Computed values

SevenNet-0 (machine-learned potential) run on Sn3Ge3Si2 (P3m1, no. 156), biaxially strained by +1% in the (11-20) plane finished: average volume per atom = 27.6 Å³/atom
DFT (LDA) run on hcp Rh (P6_3/mmc, no. 194), under 4.5 GPa finished: theoretical bandgap energy = 0.00 eV; vs experiment: Rh (Fm-3m) at ambient pressure: band gap 0 eV (a metal, no gap)
DFT (PBE) run on YIn3Al2N6 (Cm, no. 8) (remark: doubtful) finished: hole effective mass mh* harmonically averaged over directions = 1.158 m₀
DFT (LDA) run on VWCN (Pmm2) finished: DOS within ~0.2 eV of EF = 0.142 states/eV per atom
DFT (r2SCAN) run on W2Pt (Fm-3m) finished: ΔHf = 0.92 eV per atom
DFT (PBEsol) run on W2PtNi (Pmmm), +1.5% biaxial strain in the (001) plane finished: DOS within ~0.2 eV of EF = 0.797 states/eV per atom, mean Fermi velocity ⟨vF⟩ = 3.574 10⁵ m/s, direction-averaged in-plane stress σip (positive for tension) = 8.977 GPa
DFT (PBE) run on 4H-SiC, under 3 GPa finished: average volume per atom = 10.4 Å³/atom; vs experiment: SiC (R3m) at ambient pressure: volume 10.34 Å³/atom (diffraction)
SevenNet-0 (machine-learned potential) run on Pb2SSe (P4/mmm), at 4 GPa finished: average volume per atom = 26.6 Å³/atom
GFN1-xTB (tight binding) run on InGa4ScN6 (Cm, no. 8) finished: polycrystalline shear modulus in the Voigt-Reuss-Hill approximation = 36.12 GPa, VRH-averaged elastic modulus E = 96.59 GPa, Poisson's ratio (Voigt–Reuss–Hill average) = 0.337, polycrystalline longitudinal elastic wave velocity vl = 5.059 km/s, speed of sound (shear waves, polycrystal) = 2.509 km/s, θD from elastic constants = 360.2 K
PBE+D3(BJ) run on Bi2TeI (R-3m, no. 166), biaxially strained by -2.4% in the (0001) plane finished: strain perpendicular to the (0001) plane = 3.000 %
DFT (LDA) run on In2ScAlO6 (Cm, no. 8), uniaxial [100] strain of -3%, laterally clamped finished: electron effective mass = 0.30 m₀
DFT (PBEsol) run on Li3CuB4C4 (P2/m, no. 10), under uniaxial strain of +1.5% in the [001] direction finished: E(ε) − E(0) = -0.010 meV per atom, σ (uniaxial, tension positive) = 0.382 GPa
PBE0@PBE run on Na3YBr6 (Fm-3m), at 6 GPa finished: theoretical bandgap energy = 4.94 eV
LAK run on BaTaNb2O6 (Cm, no. 8) (remark: doubtful: it includes the strain energy of another functional's geometry) finished: ΔHf = -2.57 eV per atom
DFT (r2SCAN) run on Ru4GeSi3 (R3) finished: theoretical bandgap energy = 0.24 eV
rev-vdW-DF2 run on alpha-TiCl3 (R-3, no. 148) finished: average volume per atom = 22.4 Å³/atom; vs experiment: volume 24.04 Å³/atom (diffraction)